With PBEsol+D3(BJ), we obtain for CsO₄Br (space group I4₁/amd) a volume of 19 Å³ per atom. As measured, it has a volume of 20.42 Å³/atom (diffraction).

With DFT-LDA, we obtain for Pd3Si2 (space group P-3m1) a computed band gap of 0.0 eV.

With PET-OMat-S (machine-learned potential), we obtain for Ni4GaAs3 (space group P-6m2) (remark: without LO-TO splitting) a highest zone-center phonon frequency of 293 cm⁻¹.

Calculations on GaAlN₂ (space group R3̄m) with r2SCAN meta-GGA (remark: doubtful: two programs disagree under PBEsol) yield a lattice thermal conductivity across the c axis at 300 K of 20.61 W/(m K).

With r2SCAN meta-GGA, we obtain for WC-type ruthenium monoboride ((112̄0) plane strained biaxially by +2.4%) a lowest optical phonon at the zone centre (negative if imaginary) of 481.6 cm⁻¹.

Calculations on H₂InBr₅ (space group P1) (in the H₂GaBr₅ lattice) with HSE06+D3(BJ) yield a lowest optical phonon at the zone centre (negative if imaginary) of 38.50 cm⁻¹.

Calculations on Cu₄Ni₂Sn₃Sb₃ (space group R32) ((112̄0) plane strained biaxially by +3%) with DFT-LDA yield a volume of 18 Å³ per atom.

With MACE-MPA-0 (machine-learned potential), we obtain for K₃OI (space group Pm3̄m) a formation energy of -1.4 eV per atom.

With GGA-PBEsol, we obtain for Y₂In₂AlN₅ (space group R3̄m) (remark: without LO-TO splitting) a highest zone-center phonon frequency of 622 cm⁻¹.

Calculations on K₅H₄F (space group R3̄m) (applied [0001]–[112̄0] shear of +3.6%) with r2SCAN0 yield a computed smallest direct gap of 5.730 eV.

Calculations on LiNa₂BiBr₆ (space group R3) with TASK (remark: doubtful) yield a hole mass (harmonic mean over directions) of 4.134 m_e.

Calculations on CaMnF₆ (space group R3̄m) with r2SCAN meta-GGA yield a hole mass (harmonic mean over directions) of 4.095 m_e and a largest spin moment on one atom of 2.562 μB.